Computed values

compound; symmetry; system; functional; remark; result; expt.
tetragonal cesium superoxide; -; +1% (001) biaxial strain; AM05; -; volume 23.9 Å³ per atom; unstrained CsO2 (I4/mmm): volume = 24.55 Å³/atom (diffraction)
ordered Sc0.5Al0.5N; P4/mmm; -; DFT-r2SCAN; without LO-TO splitting; highest zone-center phonon 654 cm⁻¹; -
Ag3Zn; Pm-3m; constrained to the Pt3Zn lattice; rev-vdW-DF2; -; "density of states within about 0.2 eV of the Fermi level 0.254 states/eV per atom; mean Fermi velocity 12.63 10⁵ m/s"; -
CrCl3 (chromium(III) chloride); -; two-dimensional (2D) nanosheet; HSEsol; -; electron affinity 4.57 eV; -
ordered Cd0.5Hg0.5S0.5Te0.5; P2; +3% (100) biaxial strain; PET-OMat-S (machine-learned potential); -; "energy relative to the unstrained cell 9.057 meV/atom; mean in-plane stress, positive in tension 1.603 GPa"; -
CdSnO2; -; two-dimensional (2D) nanosheet; DFT-PBE; -; "mean distance to the nearest neighbour 2.180 Å; height between the outermost atoms 2.439 Å; lattice constant a 4.417 Å; lattice constant b 7.639 Å; mean distance from the Cd site to its 4 nearest neighbours 2.245 Å"; -
ScInGa2O6; R3; -; DFT-PBEsol; without LO-TO splitting; highest zone-center phonon 649 cm⁻¹; -
NaSbTe2; R-3m; uniaxial strain ε = +3.6% along [0001]; DFT-PBEsol; -; "energy relative to the unstrained cell 3.497 meV/atom; uniaxial stress, positive in tension 1.102 GPa; hole mass (harmonic mean over directions) 0.594 m_e"; -
Ag6InSn; Pmm2; +1.5% (100) biaxial strain; r2SCAN+D3(BJ)+SOC; -; "density of states within about 0.2 eV of the Fermi level 0.282 states/eV per atom; energy relative to the unstrained cell 3.607 meV/atom; mean in-plane stress, positive in tension 1.913 GPa"; -
Nb2W5; C2/m; -1% biaxial strain in the (010) plane; MACE-MPA-0 (machine-learned potential); -; "energy relative to the unstrained cell 5.127 meV/atom; mean in-plane stress, positive in tension -5.050 GPa"; -
MnZn4S5; P3m1; -; DFT (LDA); -; largest spin moment on one atom 4.437 μB; -
HfTi4CN4; Imm2; -; DFT-PBEsol; -; volume 9.9 Å³ per atom; -
thortveitite-type indium disilicate; -; -1% (001) biaxial strain; DFT-PBEsol; doubtful; hole mass (harmonic mean over directions) 1.983 m_e; -
BeZnSeTe; P3m1; -3% (0001) biaxial strain; DFT-PBEsol; -; "lattice constant a 3.838 Å; lattice constant c 6.677 Å; density 5.478 g/cm³; mean distance to the nearest neighbour 2.363 Å; shortest distance from Te to its first shell of neighbours 2.425 Å; longest distance from Te to its first shell of neighbours 2.515 Å"; -
GeCrTe3; -; sheet, +1.6% biaxial strain in its plane; DFT-PBEsol; -; "largest spin moment on one atom 3.010 μB; energy relative to the unstrained cell 4.572 meV/atom; mean in-plane stress, positive in tension 1.154 N/m"; -
MoW2N3; I4/mmm; -; DFT-PBE; -; "density of states within about 0.2 eV of the Fermi level 0.313 states/eV per atom; shear modulus (Hill average) 170.7 GPa; Young's modulus (Hill average) 438.9 GPa; elastic constant C11 653.0 GPa; elastic constant C12 337.8 GPa; elastic constant C13 136.8 GPa"; -
In4AlP4Bi; Cm; -; PBEsol+D3; -; volume 26.3 Å³ per atom; -
zinc-blende boron phosphide; -; uniaxial [110] strain of -3%, laterally clamped; DFT-PBE; -; "mean distance to the nearest neighbour 1.937 Å; shortest distance from B to its first shell of neighbours 1.937 Å; longest distance from B to its first shell of neighbours 1.961 Å"; -
WTiS3Se; P3m1; on the lattice of WZrS3Se; DFT-PBE; -; calculated band gap 0.00 eV; -
MnFeCo3Ni3; P-4m2; -; SevenNet-0 (machine-learned potential); -; "shear modulus (Hill average) 47.86 GPa; Young's modulus (Hill average) 127.4 GPa; elastic constant C11 178.5 GPa; elastic constant C12 113.3 GPa; elastic constant C13 106.0 GPa; elastic constant C33 139.2 GPa"; -
GeSi5; Imm2; 4 GPa; DFT-PBEsol; -; "lattice constant a 3.818 Å; lattice constant b 11.44 Å; lattice constant c 5.392 Å; density 3.004 g/cm³; mean distance to the nearest neighbour 2.327 Å; shortest distance from Ge to its first shell of neighbours 2.357 Å"; -
LiInO2 (lithium indium oxide); P4/nmm; -1.5% (001) biaxial strain; HSE06@PBE; -; calculated band gap 2.59 eV; LiInO2 (I41/amd): optical gap = 4.0 eV (from a Tauc plot, at an unstated temperature, by diffuse reflectance, on a powder)
Cs2PbCdBr6; P4/mmm; -; WC; doubtful: it includes the strain energy of another functional's geometry; formation energy -1.37 eV per atom; -
LaMnZn2; P4/mmm; -; DFT-PBEsol; -; magnetic moment 0.82 μB per atom; -
CsScSeTe; Fmmm; -; DFT-PBE; -; electron effective mass 0.89 electron masses; -
H2TaNbO6; R-3; -; r2SCAN+rVV10; -; volume 8.9 Å³ per atom; -
NiAs-type platinum monobismuthide; -; 3 GPa; PET-OMAD-S (machine-learned potential); -; volume 22.0 Å³ per atom; PtBi (P63/mmc) at ambient pressure: volume = 22.13 Å³/atom (diffraction)
CoNi2SO6; R3; -; SevenNet-l3i5 (machine-learned potential); -; elastic constant C44 29.65 GPa; -
CdZn2S2Te; P3m1; biaxially strained by +1% in the (11-20) plane, cell otherwise fixed; PET-OMat-S (machine-learned potential); -; "energy relative to the unstrained cell 1.870 meV/atom; mean in-plane stress, positive in tension 1.168 GPa"; -
LaYSb2; P4/mmm; -; DFT-PBEsol; -; formation energy -1.19 eV per atom; -
PdAuSn2; P-3m1; uniaxial strain ε = -1.5% along [0001]; DFT-PBE; -; mean transverse strain 0.528 %; -
α-titanium; -; -; RPBE; without LO-TO splitting; highest zone-center phonon 164 cm⁻¹; -